crystal, symmetry, system, method, remark, work function [eV], observed
graphite (C), "P63/mmc, No. 194", "two-dimensional (2D) nanosheet, 2-layer", r2SCAN+rVV10, doubtful, 4.32, "C (graphene, P63/mmc): work function = 4.5 eV (monolayer, UPS)"
tetragonal Co-Cu-Al compound CoCuAl2, "P4/mmm, No. 123", "(110) surface, 6.0 Å thick film", PW91, -, 4.66, -
PdIn2, -, "(010) film, about 7 Å thick ({100} on the underlying tetragonal axes), with Au for the outermost In", DFT-PBEsol, -, 4.94, -
trigonal Si2CGe, "P3m1, No. 156", "(11-20) surface, 3.4 Å thick film", DFT-PBE, -, 4.58, -
tetragonal barium platinum silicide BaPtSi3, "I4mm, No. 107", "(100) surface, 4.4 Å thick film", DFT-r2SCAN, -, 3.57, -
scandium copper silicide ScCuSi, -, "(10-10)-oriented slab, ~11 Å thick, indexed on the ordered crystal's axes, outermost Sc replaced by Cd", DFT-PBEsol, -, 4.49, -
D03 Fe3Co, Fm-3m, "(110) surface, 8.0 Å film", r2SCAN+rVV10, -, 4.96, -
1T-Nb2CS2, -, "two-dimensional (2D) nanosheet, 2-layer", optB88-vdW, -, 5.81, -